With HSE06 hybrid DFT, we obtain for MnIrO4 (I41md) a calculated band gap of 1.26 eV.

With G0W0 with spin-orbit coupling, we obtain for MgZn2Te3 (Cc) a calculated band gap of 2.74 eV.

Calculations on MgCr2Se4 (C2/m) with HSE06 hybrid DFT yield a calculated band gap of 1.06 eV.

Calculations on Pb4SnS5 (I4/mmm) with r²SCANh yield a calculated band gap of 0.54 eV. In experiments on Pb0.8Sn0.2S (alloy, Pnma), the band gap is 1.22 eV (295 K, diffuse reflectance).

Calculations on Cd2Si2AsP3 (C2) with DD-r²SCANH with spin-orbit coupling yield a calculated band gap of 1.98 eV.

Calculations on Na2ZrTe3 (C2/m) with HSE06 hybrid DFT yield a calculated band gap of 1.34 eV.

Calculations on double perovskite strontium aluminum tantalate (start: r²SCAN) with GW (G0W0 from r²SCAN) yield a calculated band gap of 5.97 eV.

With r²SCAN+rVV10, we obtain for Na2ZnV2O7 (P-421m) a calculated band gap of 3.56 eV.

With HSE06 hybrid DFT, we obtain for In3AsP2 (Imm2) a calculated band gap of 1.04 eV.

With HSE06 hybrid DFT, we obtain for InGa3Te4 (P63mc) a calculated band gap of 0.91 eV.

With HSE06 hybrid DFT, we obtain for Ba3Cd2P4 (C2/m) a calculated band gap of 0.23 eV.

With DD-r²SCANH with spin-orbit coupling, we obtain for AgZn2InTe4 (I-42m) a calculated band gap of 1.37 eV.

Calculations on γ-tin nitride with r²SCANh yield a calculated band gap of 1.69 eV. Measurements on Sn3N4 (Fd-3m) find a band gap of 1.6 eV (γ, spinel, direct, approximate).

Calculations on SrPb3S4 (R-3m) with r2SCAN meta-GGA yield a calculated band gap of 1.25 eV.

With HSE06 hybrid DFT, we obtain for Sc2SeS2 (Immm) a calculated band gap of 2.13 eV.

Calculations on Bi2ScSe4Cl (C2/m) with r²SCAN+rVV10 yield a calculated band gap of 1.44 eV.